Simulation summary

With r2SCAN meta-GGA, we obtain for Pt5Mg3B in Pmc21, #26 a bulk modulus K of 161 GPa.
With r²SCAN+U, we obtain for Cu6Ge5O17BF in P1, #1 a bulk modulus K of 62 GPa.
Calculations on Ca2HgGa in P21/m with r2SCAN meta-GGA yield a bulk modulus K of 39 GPa.
Calculations on Be7Zn7CuTlS16 in Cm, #8 with r2SCAN meta-GGA yield a bulk modulus K of 82 GPa.
Calculations on Sc2Se2S in Fddd with r2SCAN meta-GGA yield a bulk modulus K of 55 GPa.
Calculations on Ta4Ba5O14 in C2/m, #12 with r2SCAN meta-GGA yield a bulk modulus K of 112 GPa.
Calculations on NaCl-type CdS with r2SCAN meta-GGA yield a bulk modulus K of 82 GPa. Experimentally, CdS (P63mc) has a bulk modulus of 62 GPa.
With r²SCAN+rVV10, we obtain for FrGaTe2 in I4/mcm a bulk modulus K of 21 GPa.
With r2SCAN meta-GGA, we obtain for FeCo2Al4 in I4/mmm a bulk modulus K of 133 GPa.
Calculations on SrCaSi in P4/nmm with r²SCAN+rVV10 yield a bulk modulus K of 36 GPa.
Calculations on Al7O9 in C2/m with r2SCAN meta-GGA yield a bulk modulus K of 129 GPa.
With r2SCAN meta-GGA, we obtain for Al3Pa in Pm-3m, #221 a bulk modulus K of 99 GPa.
Calculations on Hf3Rb4Te8 in R-3m, #166 with r²SCAN+rVV10 yield a bulk modulus K of 32 GPa.
Calculations on Pt3Ni2Si3 in Pbam, #55 with r2SCAN meta-GGA yield a bulk modulus K of 194 GPa.
With r2SCAN meta-GGA, we obtain for AgNiO2 in C2/m a bulk modulus K of 96 GPa.
With r²SCAN+U, we obtain for monoclinic WO2 a bulk modulus K of 243 GPa.